| Crystal | Space group | Theory | Result | experiment |
|---|---|---|---|---|
| BaCoNi4As3 | Cmcm, #63 | DFT-r2SCAN | heat of formation -0.49 eV atom⁻¹ | - |
| ZrCl2 | C2/m, #12 | r2SCAN+D4 | average volume per atom 22.5 Å^3/atom | ZrCl2 (R3m): volume = 21.33 Å³/atom (diffraction) |
| fluorite-type AuGa2 | - | DFT-r2SCAN | bulk modulus K 88 GPa | - |
| BaPoO3 | R-3c | DFT-r2SCAN | average volume per atom 17.0 Å^3/atom | - |
| Mg2In3 | P4/m, #83 | DFT-r2SCAN | net magnetization 0.00 μ_B/atom | - |
| OsBeSi | Fdd2, #43 | DFT-r2SCAN | modulus of rigidity (G) 169.2 GPa; Young's modulus 416 GPa | - |
| WMnB | Pnma, #62 | DFT-r2SCAN | modulus of rigidity (G) 204 GPa; Young's modulus 502 GPa | - |
| Ba2CoAsO6 | R-3m, #166 | the learned potential PET-OMATPES, at its own relaxed structure and not DFT's | V0 (MLIP-relaxed structure) 13.01 Å^3/atom; ML-potential energy of formation for structures optimised with the same potential -2.181 eV atom⁻¹; ML-potential decomposition energy (negative if stable, all structures relaxed with the same potential) 100 meV atom⁻¹ | - |
| Ca2AsI | R-3m, #166 | DFT-PBE | crystallographic density Dx 3.72 g/cm³; energy relative to competing phases -46 meV atom⁻¹; cohesive energy 3.44 eV atom⁻¹ | - |
| CsCl-type ScAg | - | DFT-r2SCAN | average volume per atom 19.9 Å^3/atom | volume = 19.86 Å³/atom (diffraction) |
| Li9SbAs2 | P-3m1, #164 | DFT-HSE06 | heat of formation -0.75 eV atom⁻¹ | - |
| Tl3PbInTe3 | Fmm2 | r2SCAN+rVV10 | bulk modulus K 31 GPa | - |
| K2NiF4-type Rb2MnF4 | - | DFT-r2SCAN | maximum on-site magnetic moment 4.21 μ_B; saturation magnetic polarisation Js 0.00 T; ferromagnetic stabilization energy relative to the lowest competing magnetic order -33 meV per magnetic atom | - |
| BiBO3 | P6322, #182 | r2SCAN+rVV10 | net magnetization 0.00 μ_B/atom | - |
| Ag3Au5S4 | P-1 | r2SCAN+rVV10 | crystallographic density Dx 9.32 g/cm³; cohesive energy 3.50 eV atom⁻¹ | - |
| HgCr2O4 | Fd-3m, #227 | DFT-HSE06 | computed minimum direct energy gap 3.13 eV; crystallographic density Dx 7.52 g/cm³ | density = 7540 kg/m³ (cubic F) |